Compound & Symmetry & Case & experimental value & Theory & Remark & Result \\
\hline
cubic Fe & Fm-3m, cubic & - & Fe (Im-3m): shear modulus = 81.6 GPa (293 K), Young's modulus = 210 GPa (99% Fe) & TPSS & doubtful & electronic DOS in a window of about ±0.2 eV centered on the Fermi energy 1.646 states/eV per atom; Fermi velocity averaged over the Fermi surface 3.712 10⁵ m/s; G_VRH 190.2 GPa; polycrystalline Young's modulus (Hill) 475.0 GPa; elastic stiffness coefficient c11 463.4 GPa; elastic stiffness coefficient c12 241.5 GPa \\
hexagonal Ni6BSi2 & P-62m, hexagonal & - & - & r2SCAN meta-GGA & - & electronic DOS in a window of about ±0.2 eV centered on the Fermi energy 0.416 states/eV per atom \\
orthorhombic Ta2S5 & Cmmm, orthorhombic & - & - & DFT (PBEsol) & - & electronic DOS in a window of about ±0.2 eV centered on the Fermi energy 0.532 states/eV per atom; G_VRH 37.12 GPa; polycrystalline Young's modulus (Hill) 96.65 GPa \\
PtCoSi2 & Pmn21 & - & - & DFT (PBEsol) & - & electronic DOS in a window of about ±0.2 eV centered on the Fermi energy 0.210 states/eV per atom \\
tetragonal In2SbBi & P4mm, tetragonal & +2.25% uniaxial strain along [100], other dimensions held & - & PBE+D3(BJ) & - & electronic DOS in a window of about ±0.2 eV centered on the Fermi energy 0.288 states/eV per atom; Fermi velocity averaged over the Fermi surface 6.306 10⁵ m/s; strain energy 2.812 meV/atom; uniaxial stress (tension positive) 1.620 GPa \\
orthorhombic ZrTi2TaVN5 & Imm2, orthorhombic & -4.5% uniaxial strain along [001], other dimensions held & - & DFT (PBE) & - & electronic DOS in a window of about ±0.2 eV centered on the Fermi energy 0.505 states/eV per atom; spin polarization near the Fermi level 17.62 %; largest atomic spin magnetic moment 0.895 Bohr magnetons; strain energy 34.38 meV/atom; uniaxial stress (tension positive) -24.91 GPa \\
monoclinic Pt3PdGe2Si2 & Pm, monoclinic & at 8 GPa & - & revTPSS & - & electronic DOS in a window of about ±0.2 eV centered on the Fermi energy 0.244 states/eV per atom \\
rock-salt VC & - & - & - & WC & - & electronic DOS in a window of about ±0.2 eV centered on the Fermi energy 0.545 states/eV per atom; Fermi velocity averaged over the Fermi surface 4.809 10⁵ m/s \\
tetragonal Fe2YSi2 & I4/mmm, tetragonal & - & - & DFT (PBEsol) & - & electronic DOS in a window of about ±0.2 eV centered on the Fermi energy 0.886 states/eV per atom; orientationally averaged unscreened plasma frequency 3.893 eV; intraband plasma frequency ω_p (E ∥ ab) 3.372 eV; ħω_p,c 4.767 eV; direction-averaged ρλ 11.06 10⁻¹⁶ Ω m²; in-plane ρλ product 13.38 10⁻¹⁶ Ω m² \\
tetragonal SiSn & I-4m2, tetragonal & at 3 GPa & - & DFT (PBE) & - & electronic DOS in a window of about ±0.2 eV centered on the Fermi energy 0.398 states/eV per atom; Fermi velocity averaged over the Fermi surface 12.47 10⁵ m/s \\
tetragonal AuTlSe2 & I-4m2, tetragonal & on the lattice of AgTlSe2 & - & r²SCAN+D4 & - & electronic DOS in a window of about ±0.2 eV centered on the Fermi energy 0.617 states/eV per atom; Fermi velocity averaged over the Fermi surface 4.700 10⁵ m/s \\
monoclinic NbNiGe2Si2 & C2, monoclinic & at 5 GPa & - & WC & - & electronic DOS in a window of about ±0.2 eV centered on the Fermi energy 0.680 states/eV per atom \\
orthorhombic ZrTiGe2 & Amm2, orthorhombic & -2% biaxial strain in the (001) plane & - & DFT-LDA & - & electronic DOS in a window of about ±0.2 eV centered on the Fermi energy 0.386 states/eV per atom; strain energy 12.59 meV/atom; mean biaxial stress (tension positive) -6.013 GPa \\
hexagonal Pd2Ga & P-62m, hexagonal & - & - & DFT-LDA & - & electronic DOS in a window of about ±0.2 eV centered on the Fermi energy 0.424 states/eV per atom \\
cubic ReO3 & - & +2% uniaxial strain along [001], other dimensions held & - & r2SCAN meta-GGA & doubtful & electronic DOS in a window of about ±0.2 eV centered on the Fermi energy 0.224 states/eV per atom \\
NbMoN2 & P63/mmc & +1.5% biaxial strain in the (0001) plane & - & RPBE & - & electronic DOS in a window of about ±0.2 eV centered on the Fermi energy 0.356 states/eV per atom \\
L11 PtCo & - & - & PtCo (P4/mmm): ordered moment = 1.7 μB (powder, for Co, neutron diffraction) & WC & - & electronic DOS in a window of about ±0.2 eV centered on the Fermi energy 1.014 states/eV per atom; Fermi velocity averaged over the Fermi surface 4.055 10⁵ m/s; spin polarization near the Fermi level -64.70 %; largest atomic spin magnetic moment 1.935 Bohr magnetons \\
Nb & Im-3m & - & - & r2SCAN meta-GGA & - & electronic DOS in a window of about ±0.2 eV centered on the Fermi energy 1.447 states/eV per atom; Fermi velocity averaged over the Fermi surface 5.825 10⁵ m/s \\
BaCaNb2O6 & P4/mmm & -4.5% biaxial strain in the (001) plane & - & DFT (PBE) & doubtful & electronic DOS in a window of about ±0.2 eV centered on the Fermi energy 0.239 states/eV per atom \\
NbWS2Te2 & - & sheet, -0.5% biaxial strain in its plane & - & rVV10 & - & electronic DOS in a window of about ±0.2 eV centered on the Fermi energy 0.704 states/eV per atom \\
rock-salt VN & - & - & - & DFT (PBEsol) & - & electronic DOS in a window of about ±0.2 eV centered on the Fermi energy 0.800 states/eV per atom; Fermi velocity averaged over the Fermi surface 4.526 10⁵ m/s \\
CsCl-type ZrPd & - & - & - & r2SCAN meta-GGA & - & electronic DOS in a window of about ±0.2 eV centered on the Fermi energy 1.067 states/eV per atom; Fermi velocity averaged over the Fermi surface 5.166 10⁵ m/s \\
tetragonal Ba2TaSnO6 & P4/mmm, tetragonal & - & - & DFT (PBE) & - & electronic DOS in a window of about ±0.2 eV centered on the Fermi energy 0.091 states/eV per atom \\
monoclinic Ir4GeSi3 & Pm, monoclinic & - & - & optB86b-vdW & - & electronic DOS in a window of about ±0.2 eV centered on the Fermi energy 0.495 states/eV per atom \\